Calculated properties

crystal & space group & system & functional & remark & result & measured \\
\hline
ZnMgO₂ & P-6m2 & under an applied pressure of 8 GPa & PBEsol+D3(BJ) & - & cell volume per atom 10.5 Å³/atom & - \\
TiWSe₃Te & P3m1 & -4.5% (0001) biaxial strain, out-of-plane dimension fixed & r2SCAN+D3(BJ) & without LO-TO splitting & highest-frequency Γ mode without LO–TO splitting 371 1/cm & - \\
Al₂AgLiSe₄ & I-42m & - & r2SCAN & - & cell volume per atom 23.7 Å³/atom & - \\
TlHSe & Pm & - & RPA@r2SCAN & doubtful: it includes the strain energy of another functional's geometry & E_f -0.19 eV atom⁻¹ & - \\
LiRbTe & P4/nmm & - & HSE06 & - & computed VBM–CBM gap 3.08 eV & - \\
PtSb₂ & Fm-3m & - & PBEsol & - & cell volume per atom 23.4 Å³/atom & PtSb2 (Pa-3): volume 22.28 Å³/atom (diffraction) \\
chalcopyrite CuBSe2 & I-42d & - & r2SCAN & - & cell volume per atom 16.9 Å³/atom & - \\
Sn3SiO8 & Cmmm & - & r2SCAN & - & lowest q = 0 optical phonon frequency ν_opt (minus sign if imaginary) 132.2 1/cm; average lattice thermal conductivity at room temperature 26.27 W/m-K; Tr(κL)/3 at room temperature with zero isotopic mass variance 27.34 W/m-K & - \\
HfSi₄C₃Ge₂ & Cm & - & HSE12 & - & computed VBM–CBM gap 0.00 eV & - \\
SrBa₂H₃O₃Br₃ & R3 & - & PBEsol & - & mean electronic dielectric constant ε∞ 3.340; orientationally averaged refractive index in the long-wavelength limit 1.828; birefringence (ne − no) -0.055 & - \\
Al₂InN₃ & Imm2 & +3.6% biaxial strain parallel to (001) & HSE06 & - & computed direct band gap 2.955 eV & - \\
CuAgLi & Imm2 & constrained to the AuAgCu lattice & r2SCAN & - & mean distance to the closest neighbouring atom 2.720 Å; ⟨dNN⟩ (Li site, 12-fold coordination) 2.817 Å & - \\
AlAg₂CaS₄ & I-42m & - & PBEsol & doubtful: the average over energy may be far from the value at the Fermi level itself, and can even change the other way & density of states N(E) averaged over approximately EF ± 0.2 eV 0.314 states/eV per atom & - \\
CuCr₅ & P2/m & - & r2SCAN & - & cell volume per atom 11.4 Å³/atom & - \\
GaAl4N5 & Immm & - & evGW0@r2SCAN & - & computed direct band gap 5.269 eV & - \\
Lu₄S₂TeSeH₄ & C2/m & - & r2SCAN & without LO-TO splitting & highest-frequency Γ mode without LO–TO splitting 1225 1/cm & - \\
PtSr₂Se & R-3m & - & r2SCAN & doubtful: two programs disagree under PBEsol & density ρ 6.225 g/cm^3; mean distance to the closest neighbouring atom 3.100 Å; c lattice constant 21.66 Å & - \\
AlTa₂ & I4/mmm & - & r2SCAN & - & density of states N(E) averaged over approximately EF ± 0.2 eV 0.882 states/eV per atom; ⟨vF⟩ 3.258 10⁵ m/s & - \\
TlCsTe & P3m1 & - & SevenNet-0 (machine-learned potential) & doubtful: it relaxed to a cell whose proportions differ from the given one's by over 8% & cell volume per atom 46.0 Å³/atom & - \\
RbLiZnSe2 & I-4m2 & - & r2SCAN+D3(BJ)-ATM & - & mean electronic dielectric constant ε∞ 4.650; orientationally averaged refractive index in the long-wavelength limit 2.156; birefringence (ne − no) -0.166 & - \\
SnGe5Si2 & Cmm2 & +3% biaxial strain in the (001) plane & vdW-DF2 & - & density of states N(E) averaged over approximately EF ± 0.2 eV 0.077 states/eV per atom; strain energy Es 11.89 meV/atom; mean in-plane normal stress in the tension-positive convention 2.361 GPa & - \\
CuPd₂Zn & Fm-3m & +1.6% (110) biaxial strain, out-of-plane dimension fixed & PBEsol & - & lowest q = 0 optical phonon frequency ν_opt (minus sign if imaginary) 146.0 1/cm & - \\
AlAgGeSe₄ & I-4 & - & WC & - & cell volume per atom 24.8 Å³/atom & - \\
CuTlO2 & R-3m & - & r2SCAN+rVV10 & - & cell volume per atom 15.1 Å³/atom & - \\
Mo₂TiSe₆ & P3m1 & - & r2SCAN+D3(BJ) & - & cell parameter a 3.358 Å; c lattice constant 19.22 Å; density ρ 6.313 g/cm^3; mean distance to the closest neighbouring atom 2.534 Å; shortest Mo–X distance (X in the first shell) 2.535 Å; maximum distance from Mo to its first-shell neighbors 2.538 Å & - \\
TeS₂ & P-3m1 & -1.5% biaxial strain parallel to (0001) & TASK & - & computed VBM–CBM gap 1.03 eV & - \\
Cd2SSe & Pmm2 & - & r2SCAN & - & cell volume per atom 27.1 Å³/atom & - \\
Al₂InNP₂ & I-4m2 & strained +0.75% in shear between [100] and [001] & r2SCAN & without LO-TO splitting & highest-frequency Γ mode without LO–TO splitting 496 1/cm & - \\
LiTlGeF6 & P312 & - & PET-OMat-S (machine-learned potential) & - & incompressibility 28 GPa & - \\
Pd8NiPt & Cmmm & - & AM05 & doubtful & magnetic moment 0.27 Bohr magnetons per atom & - \\
B₂S₃ & Cmc2₁ & - & HSE12s & - & computed VBM–CBM gap 3.15 eV & B2S3 (phase not stated): band gap 3.7 eV \\
SnHf₃S₈ & P2 & - & HSE06 & - & computed VBM–CBM gap 0.94 eV & - \\